{"formula": "ordered PbS0.125Se0.625Te0.25", "sg": "#6", "xc": "rev-vdW-DF2", "volumetric mass density [g/cm³]": 7.962, "average nearest-neighbour interatomic distance [angstrom]": 3.026, "a [angstrom]": 4.423, "lattice constant b [angstrom]": 4.407, "c-axis lattice parameter [angstrom]": 25.04, "lattice angle β of the conventional cell [°]": 90.17}
{"formula": "germanium carbide", "sg": "#156", "case": "-3% biaxial strain parallel to (0001)", "xc": "GGA-PBEsol", "V/N [Å3/atom]": 11}
{"formula": "PbSbS2Br", "sg": "#12", "case": "uniaxial strain ∥ [100]: +2%", "xc": "WC", "effective mass of electrons [m0]": 0.29}
{"formula": "NbVN2", "sg": "Pmm2", "case": "-1.5% uniaxial strain along [100]", "xc": "GGA-PBEsol", "a [angstrom]": 2.799, "lattice constant b [angstrom]": 5.501, "c-axis lattice parameter [angstrom]": 9.851, "volumetric mass density [g/cm³]": 7.526, "average nearest-neighbour interatomic distance [angstrom]": 2.097, "shortest Nb–neighbor distance in the first coordination shell [angstrom]": 2.136}
{"formula": "Eu2AgAl6Si4", "sg": "#166", "xc": "PBE+U", "E_form [eV per atom]": -0.2}
{"formula": "L10 NiFe", "sg": "#123", "case": "+3% biaxial strain parallel to (100)", "xc": "SevenNet-l3i5 (machine-learned potential)", "V/N [Å3/atom]": 12, "measured": "unstrained NiFe (P4/mmm): volume = 11.49 Å³/atom (diffraction)"}
{"formula": "B2 CoFe", "sg": "#221", "case": "-3.6% biaxial strain parallel to (001)", "xc": "GGA-PBEsol", "volumetric mass density [g/cm³]": 8.907, "average nearest-neighbour interatomic distance [angstrom]": 2.408, "shortest Fe–neighbor distance in the first coordination shell [angstrom]": 2.408, "longest Fe bond length in the first coordination shell [angstrom]": 2.408, "lattice strain Δd/d0 of the (001) planes [%]": 5.005, "measured": "unstrained CoFe (wairauite, Pm-3m): density = 8.2 g/cm³"}
{"formula": "rock-salt tin monosulfide", "sg": "#225", "xc": "GGA-PBEsol", "remark": "doubtful; without LO-TO splitting", "highest optical phonon frequency at Γ [1/cm]": 39}
{"formula": "Ti2VWMn4", "sg": "#166", "xc": "AM05", "electronic density of states near the Fermi level (within about 0.2 eV) [states/eV per atom]": 0.645, "max. atomic spin moment ms [μ_B]": 0.001}
{"formula": "HgPbSe2", "sg": "#123", "case": "using the HgPbS2 cell parameters", "xc": "PET-MAD-S 1.6 (machine-learned potential)", "remark": "without LO-TO splitting", "highest optical phonon frequency at Γ [1/cm]": 148}
{"formula": "MnTi2PbO6", "sg": "#146", "xc": "GGA-PBEsol", "E_form [eV per atom]": -2.3}
{"formula": "lithium zinc nitride", "sg": "#131", "xc": "PET-MAD-S 1.6 (machine-learned potential)", "V/N [Å3/atom]": 10, "measured": "LiZnN (F-43m): volume = 9.67 Å³/atom (diffraction)"}
{"formula": "VNbSe4", "sg": "Cmmm", "case": "+2% biaxial strain in the (001) plane, other dimensions held", "xc": "LDA", "net spin moment [Bohr magnetons per atom]": 0.0}
{"formula": "ordered CdIn1.5Al0.5O4", "sg": "#166", "xc": "GGA-PBEsol", "a [angstrom]": 6.425, "c-axis lattice parameter [angstrom]": 15.31, "volumetric mass density [g/cm³]": 6.593, "average nearest-neighbour interatomic distance [angstrom]": 2.063}
{"formula": "Re2ZnAl", "sg": "#123", "xc": "GGA-PBEsol", "volumetric mass density [g/cm³]": 13.54, "average nearest-neighbour interatomic distance [angstrom]": 2.648, "a [angstrom]": 2.648, "c-axis lattice parameter [angstrom]": 8.130, "⟨d⟩ from the Re site to its 12 NNs [angstrom]": 2.725}
{"formula": "AgNiPCl", "sg": "#160", "case": "using the AgNiPBr cell parameters", "xc": "r²SCAN", "remark": "doubtful: the average over energy may be far from the value at the Fermi level itself, and can even change the other way", "electronic density of states near the Fermi level (within about 0.2 eV) [states/eV per atom]": 0.630}
{"formula": "Mg2TiGeO6", "sg": "#146", "case": "at 20 gigapascals", "xc": "GGA-PBE", "calculated Eg [eV]": 3.6}
{"formula": "LiAgN2O4", "sg": "#8", "xc": "GGA-PBE", "volumetric mass density [g/cm³]": 3.303, "average nearest-neighbour interatomic distance [angstrom]": 1.483, "a [angstrom]": 8.108, "lattice constant b [angstrom]": 3.332, "c-axis lattice parameter [angstrom]": 7.774, "lattice angle β of the conventional cell [°]": 98.12}
{"formula": "Bi2RuLaO6", "sg": "#146", "xc": "rSCAN", "net spin moment [Bohr magnetons per atom]": 0.1}
{"formula": "Pb3Zn2SeTe4", "sg": "#12", "case": "+1.6% strain along [100], no Poisson relaxation", "xc": "r²SCAN", "average nearest-neighbour interatomic distance [angstrom]": 2.737, "shortest Zn–neighbor distance in the first coordination shell [angstrom]": 2.571, "longest Zn bond length in the first coordination shell [angstrom]": 2.719}
{"formula": "Pb3ZrHf2O9", "sg": "#6", "xc": "GGA-PBE", "E_form [eV per atom]": -2.6}
{"formula": "vacancy-ordered double perovskite rubidium hexachlorostannate", "xc": "r²SCAN", "minimum optical phonon frequency ω_min at the Γ point (imaginary modes negative) [1/cm]": 28.82, "orientationally averaged electronic relative permittivity εr,∞": 2.737, "long-wavelength index of refraction (isotropic average)": 1.654, "birefringence (ne − no)": 0.000, "measured": "refractive index = 1.665 (powder, at 589 nm, grain immersion in white light)"}
{"formula": "Ga3AsSb2", "sg": "#119", "case": "-3% biaxial strain parallel to (001)", "xc": "LAK", "mean in-plane normal stress in the tension-positive convention [GPa]": -2.965}
{"formula": "Mg3O2S", "sg": "#164", "xc": "WC", "elastic tensor component C13 [GPa]": 53.40, "elastic tensor component C33 [GPa]": 240.8, "elastic tensor component C44 [GPa]": 83.51, "Poisson's ratio (Voigt–Reuss–Hill average)": 0.223, "speed of sound (longitudinal, polycrystalline) [km s⁻¹]": 8.397, "transverse wave speed cT in a polycrystalline solid [km s⁻¹]": 5.014}